Compound, Symmetry, System, Theory, Remark, Result, experiment
BaSnZr2O6, Pmm2, -, SevenNet-0 (machine-learned potential), -, lowest ω_opt(Γ) (< 0 if imaginary) 58.05 cm^-1, -
GaIn₅N₆, P-6m2, -, r2SCAN, -, V/N 14.3 Å^3/atom, -
Ba₃ZrTi₂Se₉, P4mm, -, PBEsol, -, V/N 26.0 Å^3/atom, -
Li₄BaMgSi₂, Pmm2, -, LDA, -, V/N 19.9 Å^3/atom, -
ReCrO₄, Immm, "uniaxial ε_[001] = +2.25%, ε⊥ = 0", PBE, -, mean nearest-neighbor separation 1.945 Å; minimum first-shell distance around Cr 1.916 Å; longest Cr–neighbour distance in the first coordination sphere 2.173 Å, -
Al4TeSeS2, P3m1, at 3 GPa, r²SCAN+D3(BJ), -, relative volume change -7.542 %, -
KSrLaTeO₆, F-43m, with the lattice vectors of AgSrLaTeO₆, PBE, -, computed min. direct gap 2.555 eV, -
Hg₅Se₂Te₃, I-4m2, -, LDA, -, lowest ω_opt(Γ) (< 0 if imaginary) 16.16 cm^-1, -
monoclinic sodium hydroxide, -, -, GW (G0W0 from PBE), -, computed band gap Eg 5.63 eV, -
RuCoGa2, P4/mmm, at 6 GPa, PBE, -, D(E) averaged from about 0.2 eV below to about 0.2 eV above EF 0.567 states/eV per atom; mean Fermi speed 3.692 10⁵ m/s, -
VGe₂Sb, P3m1, P = 4 GPa, r²SCAN+D3(BJ), -, lattice parameter a 3.824 Å; length of lattice vector c 19.87 Å; D_calc 6.293 g/cm³; mean nearest-neighbor separation 2.548 Å; minimum first-shell distance around Ge 2.425 Å; longest Ge–neighbour distance in the first coordination sphere 2.766 Å, -
CaMnO₃ (calcium manganite), Pnma, "spin-polarized, FM", PBEsol, -, computed band gap Eg 0.49 eV, CaMnO3 (Pnma): band gap 1.55 eV (onset of optical conductivity)
hcp copper, -, -, PBEsol, -, lowest ω_opt(Γ) (< 0 if imaginary) 112.2 cm^-1, -
K3GaSe3, P21/c, -, PBE, -, V/N 32.7 Å^3/atom, -
CuAu-ordered GaAlN₂, -, -, WC, doubtful: it includes the strain energy of another functional's geometry, total energy with respect to the C2/m structure -165.9 meV/atom, -
SiO₂ (silica), I4₁/amd, uniaxially strained by -0.8% along [100], SevenNet-0+D3(BJ) (machine-learned potential), -, total energy per atom referenced to zero strain 0.705 meV/atom; uniaxial stress σ (positive in tension) -3.301 GPa, -
B₂S₂Te, I4₁md, P = 4.5 GPa, mBJ, -, orientationally averaged effective hole mass (harmonic average) 0.880 m_e, -
Li₂VSe₂, P-4m2, spin polarization neglected, LDA, -, V/N 18.6 Å^3/atom, -
Cs2SnGeCl6, Pm, -, LDA, -, electron effective mass 1.45 m_e, -
ferroelectric orthorhombic hafnia, -, ε_biax = +3% in the (001) plane, LDA, -, V/N 11.2 Å^3/atom, unstrained HfO2 (P21/c): volume 11.53 Å³/atom (diffraction)
ScTiBiAlO₆, R3, ε_biax = -0.8% in the (0001) plane, PBEsol, -, lattice parameter a 5.348 Å, -
W₃NbS₇Se, P3m1, ε_biax = +1% in the (0001) plane, r²SCAN+rVV10, doubtful, D(E) averaged from about 0.4 eV below to about 0.4 eV above EF 0.186 states/eV per atom, -
TaWNb, Amm2, with the lattice vectors of TaWMo, r2SCAN, -, mean nearest-neighbor separation 2.759 Å; mean Nb-site bond distance (CN = 8) 2.778 Å, -
alpha-SnCN₂H₅I₃, Amm2, -, LDA, doubtful: the gap is so narrow that the bands may be inverted, electron effective mass 0.11 m_e, -
CeRu4P12, Im-3, -, LDA, without LO-TO splitting, highest Γ-point phonon frequency 438 cm^-1, -
chalcopyrite silver indium sulfide, -, ε_biax = +2% in the (110) plane, PBEsol, -, ε⊥ (normal to the (110) plane) -2.125 %, -
NiSnSe, P213, -, MACE-MPA-0 (machine-learned potential), -, E_form -0.32 eV atom⁻¹, -
Nb₃AsP₂, Cm, -, r2SCAN, -, V/N 16.5 Å^3/atom, -
ZrTiNbN₃, P3m1, -, PET-OMat-S (machine-learned potential), -, E_form -1.49 eV atom⁻¹, -
Al₃B₅N₈, P3m1, -, PBE+D4, -, D(E) averaged from about 0.4 eV below to about 0.4 eV above EF 0.176 states/eV per atom, -
InCuNiSn, Pmm2, with the lattice vectors of AgCuNiSn, PBEsol, -, mean nearest-neighbor separation 2.591 Å; mean In-site bond distance (CN = 12) 2.777 Å, -
Fe₇Co₄Ni₃, Pm, -, TPSS, doubtful: it includes the strain energy of another functional's geometry, E_form 0.01 eV atom⁻¹, -